C9H9Br3 (P-1): theory against experiment

Volume. Measurements give 13.02 Å³/atom (150 K, diffraction), 12.01 Å³/atom (173 K, diffraction), 12.06 Å³/atom (190 K, diffraction) and 11.92 Å³/atom (118 K, diffraction). Calculations give 11.53 Å³/atom with r2SCAN+rVV10.